DFT results

crystal; space group; case; expt.; functional; theoretical band gap [eV]
alpha-Sn2P2O7; P21/c; under biaxial strain of -1.5% in the (001) plane, other dimensions fixed; -; PBEsol; 3.08
cubic Sr2HfSnO6; Fm-3m; -; -; optB88-vdW; 3.85
rhombohedral YAgOS; R3m; -; -; r²SCAN; 1.39
BaSr2O3; P-3m1; -1% uniaxial strain along [0001]; -; HSE06@PBE; 4.30
cubic Zr3VC4; Pm-3m; keeping the Zr3TaC4 lattice; -; LDA; 0.00
tetragonal BaSrHf2O6; P4/mmm; P4/mmm chemical order, 67% hetero-pairs; -; HSE06@PBE; 5.44
wurtzite InN; P63mc; -0.75% isotropic strain within the (0001) plane; unstrained InN (wurtzite, P63mc): band gap = 0.67 eV (300 K); HSE06; 0.73
Cr2Te3; R-3; +3.6% uniaxial strain along [0001]; -; LDA; 0.00
orthorhombic PtPd2Ni3Si3; Amm2; +3.38% shear deformation between [010] and [001]; -; PBE; 0.00
NaLi5As2; P3m1; -; -; PBEsol; 0.77
PbF2; Fm-3m; +1.2% biaxial strain in the (001) plane; unstrained PbF2 (Fm-3m): band gap = 5.84 eV (298 K, reflectance); PBE; 4.27
PbFCl-type BaFCl; -; -; -; HSE06@PBE; 6.87
orthorhombic MgZnO2; Cmmm; -; Mg0.5Zn0.5O (alloy): band gap = 4.5 eV (film, metastable solid solution); HSE06@PBE; 3.66
cubic Pb3SiO; Pm-3m; -; -; PBEsol; 0.00
tetragonal SrCoSi2; I4/mmm; at 4 GPa; -; LDA; 0.00
h-MgO; P63/mmc; uniaxially strained by +2.25% along [0001]; unstrained MgO (Fm-3m): band gap = 7.7 eV (approximate); HSE06@PBE; 4.75